First-principles data

* monoclinic ZrSnSe4 (P2/m): PBE+D3(BJ) heat of formation -0.8 eV per atom
* hexagonal WMoS2Te2 (P-6m2): PBE+D3(BJ) a 3.316 Å, cell parameter along the c axis 12.87 Å, mass density 8.117 g cm⁻³, nearest-neighbor distance averaged over all atoms 2.571 Å
* hexagonal Y3CdAlS7 (P6_3): PBE0@PBE calculated smallest direct gap 4.010 eV
* RuRhCo2 (P2/m): MACE-MPA-0 (machine-learned potential) bulk modulus K 223 GPa
* cubic Laves phase YAl2, +0.5% biaxial strain parallel to (001): PET-MAD-S 1.6 (machine-learned potential) lowest zone-center optical phonon frequency (negative if imaginary) 141.9 cm⁻¹
* Ga3SbN4 (P-43m): GFN1-xTB (tight binding) (remark: without LO-TO splitting) maximum zone-center phonon frequency (no LO-TO splitting) 584 cm⁻¹
* monoclinic ZrTi2GeO8 (P2), uniaxially strained by +3% along [010], zero transverse strain: GLLB-SC (remark: doubtful) direction-averaged hole mass mh (harmonic mean) 5.053 m_0
* M'-LuTaO4 (P2/c): PBEsol low-frequency dielectric constant 18; vs measured: static permittivity 16.2 (M'-type fergusonite, P2/a, ceramic, 300 K, infrared reflectivity fit)
* rhombohedral AlBP2 (R3m): LDA elastic stiffness coefficient c33 291.0 GPa, elastic stiffness coefficient c44 65.48 GPa, isotropic Poisson ratio (VRH) 0.220, HV (empirical estimate) 11.52 GPa, polycrystalline longitudinal sound velocity 8.912 km s⁻¹, polycrystalline shear wave velocity 5.341 km s⁻¹
* cubic YPtBi (F-43m): vdW-DF2 lowest zone-center optical phonon frequency (negative if imaginary) 96.27 cm⁻¹
* tetragonal TlGaBi2 (P-4m2): MACE-MPA-0 (machine-learned potential) (remark: doubtful) cell volume per atom 30 Å³/atom
* tetragonal CaFCl (P4/nmm): SevenNet-l3i5 (machine-learned potential) bulk modulus K 45 GPa
* orthorhombic CrSBr (Pmmn), at 4 GPa: rev-vdW-DF2 (remark: without LO-TO splitting) maximum zone-center phonon frequency (no LO-TO splitting) 372 cm⁻¹; vs measured: CrSBr (orthorhombic layered, Pmmn) at ambient pressure: highest zone-centre phonon 367.5 cm⁻¹ (single crystal, Raman scattering)
* hexagonal TiSiC2 (P6_3mc), -3% [1-100] uniaxial strain: PBE direction-averaged hole mass mh (harmonic mean) 0.501 m_0, strain energy 9.185 meV atom⁻¹, uniaxial tensile stress (negative in compression) -8.215 GPa
* pyrochlore Bi2Sn2O7 (Fd-3m): PBE (remark: doubtful: it includes the strain energy of another functional's geometry) heat of formation -1.3 eV per atom
* trigonal GeSi3C3Sn (P3m1): r²SCAN+rVV10 D(E) averaged from about 0.2 eV below to about 0.2 eV above EF 0.124 states/eV per atom
* CdMnCl4, two-dimensional crystal, in-plane strain: +1.2%, biaxial: PW91 calculated E_gap 2.3 eV
* Cu3PS2Se2 (C2): PBE calculated smallest direct gap 0.489 eV
* rhombohedral Sr3FeIrO6 (R-3c): PBE (remark: doubtful: it includes the strain energy of another functional's geometry) heat of formation -2.1 eV per atom
* orthorhombic ordered W0.75Mo0.25Se2 (Pmm2), -1.5% biaxial strain parallel to (010): rev-vdW-DF2 strain energy 6.796 meV atom⁻¹, average in-plane stress (tensile positive) -3.519 GPa
* rhombohedral Ta4Mo2RuCo (R-3m): r2SCAN (remark: doubtful: it includes the strain energy of another functional's geometry) heat of formation -0.3 eV per atom
* TiGeSi (C2/c), +1.6% biaxial strain in the (001) plane: r2SCAN cell volume per atom 15 Å³/atom
* trigonal ordered Ga0.5Al0.5N (P3m1), +1% [0001] uniaxial strain: r2SCAN calculated smallest direct gap 3.290 eV
* D022 NbGa3: r2SCAN D(E) averaged from about 0.2 eV below to about 0.2 eV above EF 0.133 states/eV per atom
* tetragonal ZrNbN2 (P4/mmm), ε_biax = +3.6% in the (001) plane, all other strains zero: MACE-MPA-0 (machine-learned potential) strain energy 54.30 meV atom⁻¹, average in-plane stress (tensile positive) 18.31 GPa
* B1 ScN, -1.5% biaxial strain parallel to (001): PBE mass density 4.375 g cm⁻³, nearest-neighbor distance averaged over all atoms 2.219 Å, smallest first-neighbour distance of nitrogen 2.219 Å, maximum first-shell N–neighbour separation r_max 2.272 Å, out-of-plane strain ε⊥ for the (001) orientation 0.823 %; vs measured: unstrained ScN (cubic, Fm-3m): density 4.21 g/cm³ (theoretical (fully dense) density)
* monoclinic SnGeSiN4 (Pm), [010], [001] shear strain component = +3.6%: PBE nearest-neighbor distance averaged over all atoms 1.817 Å, smallest first-neighbour distance of silicon 1.716 Å, maximum first-shell Si–neighbour separation r_max 1.826 Å
* GeSiO4 (Cmmm), +1.12% shear strain between [001] and [100]: PBE+D3(BJ) (remark: without LO-TO splitting) maximum zone-center phonon frequency (no LO-TO splitting) 859 cm⁻¹
* Bi2Se2Te, sheet, -0.75% biaxial strain in its plane: PBE+D3(BJ) EA 4.7 eV
* monoclinic K2Ta4Cr2O13 (C2/m): r2SCAN magnetic moment 0.4 μB per atom
* tetragonal LaScAl2O6 (I-42m): SevenNet-l3i5+D3(BJ) (machine-learned potential) lowest zone-center optical phonon frequency (negative if imaginary) -192.5 cm⁻¹
* orthorhombic BaGeO3 (Amm2), in the unit cell of BaSiO3: MACE-MPA-0 (machine-learned potential) arithmetic mean of the Voigt and Reuss shear moduli 43.31 GPa, E_VRH 114.0 GPa, isotropic Poisson ratio (VRH) 0.316, polycrystalline longitudinal sound velocity 5.118 km s⁻¹, polycrystalline shear wave velocity 2.656 km s⁻¹, Debye temperature from elastic wave velocities 367.6 K